First-principles data

DFT-r2SCAN run on BCo (space group Pnma, No. 62), (001)-plane biaxial strain: -1.6% finished: distance from B to its farthest first-shell neighbor = 2.111 Å, (001) out-of-plane strain = 1.384 %
r2SCAN+D3(BJ) run on CdKNaTe2 (space group I-4m2, No. 119) finished: cell volume per atom = 32.9 Å3/atom
evGW@r2SCAN run on Al3C3Sc (space group P6_3/mmc, No. 194) finished: theoretical direct band gap = 2.649 eV
DFT (LDA) run on CdN2Si (space group I-42d, No. 122), at 20 GPa (remark: without LO-TO splitting) finished: highest phonon wavenumber at q = 0 (without LO–TO splitting) = 1007 cm⁻¹
SevenNet-l3i5 (machine-learned potential) run on Al2Ga2N2PAs (space group Fmm2) finished: highest zone-center phonon frequency of the computed cell = 543.0 cm⁻¹, mixing enthalpy with respect to I-42m Ga4N2PAs and I-42m Al4N2PAs = -10.35 meV/atom
DFT (LDA) run on CN2NbW2 (space group Cm, No. 8) finished: cell volume per atom = 10.2 Å3/atom
DFT (LDA) run on Br2GaI (space group P6_3/mmc, No. 194) (remark: doubtful: it relaxed to a cell whose proportions differ from the given one's by over 8%) finished: elastic constant C44 = -13.86 GPa
DFT-r2SCAN run on RbTaF3 (space group Pm-3m), -0.75% biaxial strain in the (001) plane (remark: without LO-TO splitting) finished: highest phonon wavenumber at q = 0 (without LO–TO splitting) = 462 cm⁻¹
DFT-r2SCAN run on AgBSSe (space group I2_12_12_1, No. 24) (remark: doubtful) finished: direction-averaged hole mass m_h (harmonic mean) = 0.991 mₑ
DFT-PBEsol run on Ga4HfSb4ScZr2 (space group Imm2, No. 44) finished: ΔE_f = -0.48 eV atom⁻¹
r2SCAN+rVV10 run on BN (space group Fmm2, No. 42), (010)-plane biaxial strain: +1% finished: strain energy per atom = 5.835 meV/atom, mean in-plane normal stress in the tension-positive convention = 10.75 GPa
DFT-PBEsol run on Au2GeSe3 (space group Imm2, No. 44) finished: ΔE_f = -0.02 eV atom⁻¹
DFT-HSE06 run on CGeSi8 (space group R3m, No. 160) finished: elastic constant C33 = 242.8 GPa, elastic constant C44 = 64.87 GPa, ν_VRH = 0.231, empirically estimated Vickers hardness = 10.22 GPa, v_L (polycrystal) = 8.319 km/s, polycrystalline transverse sound velocity = 4.919 km/s
DFT-r2SCAN run on In2MgP2 (space group R-3m, No. 166) (remark: without LO-TO splitting) finished: highest phonon wavenumber at q = 0 (without LO–TO splitting) = 289 cm⁻¹
DFT-r2SCAN run on CdMgSe2 (space group I-42d, No. 122) finished: elastic constant C33 = 63.82 GPa, elastic constant C44 = 24.14 GPa, ν_VRH = 0.353, v_L (polycrystal) = 4.046 km/s, polycrystalline transverse sound velocity = 1.928 km/s, Θ_D (elastic) = 213.9 K
DFT-HSE06 run on zinc-blende AsGa, shear strain of +2.25% between the [001] and [110] directions finished: theoretical direct band gap = 1.178 eV, strain energy per atom = 2.159 meV/atom, shearing stress = 1.340 GPa [observed: unstrained AsGa (zincblende, F-43m): band gap = 1.42 eV (298 K)]
DFT-PBEsol run on Cu2Lu (space group Fd-3m, No. 227) finished: cell volume per atom = 15.5 Å3/atom
r2SCAN+rVV10 run on Cs2KRbS2 (space group P-4m2, No. 115) finished: direction-averaged hole mass m_h (harmonic mean) = 2.272 mₑ
PBEsol+DMFT run on HfTiNbPd (space group P4mm) finished: highest long-lived on-site d-electron moment in the paramagnetic (PM) phase = 0.159 Bohr magnetons, max. instantaneous d moment = 1.768 Bohr magnetons, quasi-particle mass in units of the bare band mass = 1.131
DFT-PBEsol run on atokite (Pd3Sn), (001)-plane biaxial strain: +3.6% finished: cell volume per atom = 16.2 Å3/atom [observed: unstrained Pd3Sn (Pm-3m): volume = 15.61 Å³/atom (diffraction)]
HSEsol run on SiSn (space group C2/c, No. 15) finished: cell volume per atom = 26.1 Å3/atom
optB86b-vdW+U+SOC run on GdVO4 (space group P4/nbm), -2% uniaxial strain along [110] finished: net spin moment = 1.16 μ_B/atom
MS2 run on GePtSi (space group P4/nmm, No. 129) finished: DOS near E_F (about ±0.2 eV) = 0.353 states/eV per atom
MS0 run on AlBa4Ga4Si3 (space group I-42m, No. 121) finished: theoretical VBM–CBM gap = 0.00 eV